Simulation summary

CoLiNa$_{2}$H$_{6}$ (P$\bar{3}$m1, #164) by DFT-PBEsol → lattice parameter a 5.016 Å, ρ 1.897 g/cm3, mean nearest-neighbour distance 1.738 Å
Pt$_{2}$Co (I4$_{1}$/amd, #141), ferromagnetically ordered by DFT-r2SCAN → lattice parameter a 3.833 Å, unit cell dimension c 23.09 Å, ρ 17.58 g/cm3, mean nearest-neighbour distance 2.668 Å
TiTa$_{2}$Si$_{2}$C$_{5}$ (P3m1, #156), external pressure of 10 GPa by DFT-r2SCAN → lattice parameter a 3.186 Å, unit cell dimension c 13.48 Å, ρ 7.369 g/cm3, mean nearest-neighbour distance 1.949 Å, shortest Ta–neighbor distance in the first coordination shell 2.016 Å, largest Ta–ligand distance in the first coordination shell 2.064 Å
Mn$_{3}$TaZr$_{2}$ (P4/mmm, #123), +1.6% uniaxial deformation along [001] by DFT-PBEsol → lattice parameter a 3.084 Å, unit cell dimension c 9.500 Å, ρ 9.708 g/cm3, mean nearest-neighbour distance 2.670 Å, shortest Zr–neighbor distance in the first coordination shell 2.709 Å, largest Zr–ligand distance in the first coordination shell 2.748 Å
beta-berlinite (AlPO$_{4}$), (0001) biaxial strain, ε = +1% by DFT-r2SCAN → lattice parameter a 5.166 Å, unit cell dimension c 11.12 Å, ρ 2.365 g/cm3, mean nearest-neighbour distance 1.556 Å, shortest Al–neighbor distance in the first coordination shell 1.733 Å, largest Al–ligand distance in the first coordination shell 1.733 Å [measured: unstrained AlPO4 (berlinite, hexagonal, P3121): density 2.618 g/cm³ (X-ray); unstrained AlPO4 (high-quartz, P6422): a = 5.029, c = 11.05 Å (high-temperature form)]
Zr3TiSb4 (P3m1) by DFT-r2SCAN → lattice parameter a 4.081 Å, unit cell dimension c 13.39 Å, ρ 6.950 g/cm3, mean nearest-neighbour distance 2.850 Å
Ni$_{3}$Pt$_{2}$Mo$_{3}$Mn$_{2}$ (P4/mmm, #123), (110) biaxial strain, ε = +1% by DFT-PBEsol → lattice parameter a 2.676 Å, unit cell dimension c 18.63 Å, ρ 12.01 g/cm3, mean nearest-neighbour distance 2.587 Å, shortest Mo–neighbor distance in the first coordination shell 2.608 Å, largest Mo–ligand distance in the first coordination shell 2.787 Å
Mn$_{2}$ScBa$_{3}$O$_{9}$ (P$\bar{3}$m1, #164) by DFT-r2SCAN → lattice parameter a 5.632 Å, unit cell dimension c 6.913 Å, ρ 6.215 g/cm3, mean nearest-neighbour distance 2.097 Å
wolframite TaInO$_{4}$ (P2/c, #13) by DFT-r2SCAN → lattice parameter a 4.848 Å, lattice constant b 5.811 Å, unit cell dimension c 5.179 Å, ρ 8.190 g/cm3, mean nearest-neighbour distance 1.967 Å, angle between the a and c axes of the conventional cell 91.30 ° [measured: a = 4.832 Å (powder XRD, on the paper's own axes)]
HgAsP (R3m) by DFT-PBEsol → lattice parameter a 3.393 Å, unit cell dimension c 21.40 Å, ρ 7.156 g/cm3, mean nearest-neighbour distance 2.710 Å
Ga$_{3}$Rh$_{4}$Zr (R$\bar{3}$m, #166), (0001) biaxial strain, ε = -1% by DFT-r2SCAN → lattice parameter a 4.315 Å, unit cell dimension c 21.49 Å, ρ 10.24 g/cm3, mean nearest-neighbour distance 2.587 Å, shortest Zr–neighbor distance in the first coordination shell 2.709 Å, largest Zr–ligand distance in the first coordination shell 3.061 Å
Ti4N5 (I4/m) by DFT-r2SCAN → lattice parameter a 6.670 Å, unit cell dimension c 4.134 Å, ρ 4.722 g/cm3, mean nearest-neighbour distance 2.042 Å
C14H14N4O6 (P-1) by r2SCAN+D3(BJ) (remark: doubtful: two programs disagree under rVV10) → lattice parameter a 3.637 Å, largest H–ligand distance in the first coordination shell 1.118 Å [measured: a = 3.671, b = 7.603, c = 12.478 Å (single crystal, 100 K, single-crystal X-ray diffraction, on the paper's own axes)]
Sn$_{3}$Ge$_{2}$SiN$_{8}$ (R3m, #160), -0.5% uniaxial deformation along [1$\bar{1}$00] by DFT-HSE06 → lattice parameter a 6.014 Å, unit cell dimension c 14.77 Å, ρ 6.884 g/cm3, mean nearest-neighbour distance 1.921 Å, shortest Si–neighbor distance in the first coordination shell 1.781 Å, largest Si–ligand distance in the first coordination shell 1.846 Å
S (P2$_{1}$/c, #14), (010) biaxial strain, ε = -1% by r2SCAN+D3(BJ) → lattice parameter a 9.621 Å, lattice constant b 7.778 Å, unit cell dimension c 9.225 Å, ρ 2.211 g/cm3, mean nearest-neighbour distance 2.002 Å, shortest S–neighbor distance in the first coordination shell 1.975 Å [measured: S (P21/c): a = 9.68, b = 7.641, c = 9.409 Å (163 K, X-ray structure analysis, on the paper's own axes); unstrained S (monoclinic β, P21/c): density 2 g/cm³]
Zn$_{2}$HgCdTe$_{4}$ (Cm, #8) by DFT-r2SCAN → lattice parameter a 14.94 Å, lattice constant b 4.476 Å, unit cell dimension c 7.746 Å, ρ 6.213 g/cm3, mean nearest-neighbour distance 2.698 Å, angle between the a and c axes of the conventional cell 99.97 °